Calculations on wurtzite HgTe in P63mc (+1.5% biaxial strain in the (11-20) plane) with Stillinger-Weber (force field) (remark: without LO-TO splitting) yield a highest Γ-point phonon frequency of 169 cm-1. Measurements on HgTe (zinc blende, F-43m) find a highest zone-centre phonon of 116 cm⁻¹ (film, 1.5 K, resonant Raman scattering).

Calculations on HfGeSi2O8 in I-4m2 with LDA yield a directionally averaged hole effective mass (harmonic mean) of 2.083 m0.